Simulation summary

According to N12, a neutral Cr-on-Ti antisite in Hf2TiCrN4 (I-4m2) (32-atom cell) (remark: doubtful) has an electronic DOS in a window of about ±0.4 eV centered on the Fermi energy of 0.496 states/eV per atom, a spin polarization near the Fermi level of 8.73 %, a net magnetic moment of the simulation cell (spin only) of 11.19 μB and a largest atomic spin magnetic moment of 2.406 μB.

According to PBEsol+DMFT, a neutral missing Zn atom in Mn2ZnC (P6_3/mmc) (32-atom cell) has a maximum long-time d-shell magnetic moment in the paramagnetic phase of 2.150 μB and a largest equal-time local magnetic moment of any d shell of 2.739 μB.

In the lab, InSe (P63/mmc) shows a band gap of 1.34 eV (as the energy of the lowest free exciton, at 17 K, by optical absorption, on a single crystal). At the HSE06@PBE level, beta-InSe (P63/mmc) shows a theoretical electronic band gap of 1.07 eV.

At the DFT-HSE06 level, AgGaSeSO8 (Cm) shows a cell volume per atom of 13.6 A^3/atom.

At the r2SCAN+D3(BJ) level, a Sb atom occupying a Te lattice site (site 1 of 2) in Pt5S2Se6Te2 (P1) (1 in 4) shows an electronic DOS in a window of about ±0.4 eV centered on the Fermi energy of 0.213 states/eV per atom.

At the DFT (LDA) level, the (100) surface plane of SrNiGa3 (I4mm) (10.7 Å film) shows a vacuum work function of 3.92 eV.

According to r2SCAN+D3(BJ)-ATM+SOC, the (010) surface of Ca2AuGa (Amm2) (8.2 Å film) has an electronic DOS in a window of about ±0.2 eV centered on the Fermi energy of 0.761 states/eV per atom.

According to PET-OMat-S (machine-learned potential), Ta substituting for V (site 1 of 3) in V5Ni (C2/m) (1 in 20) has a ΔE_sub of 0.16 eV.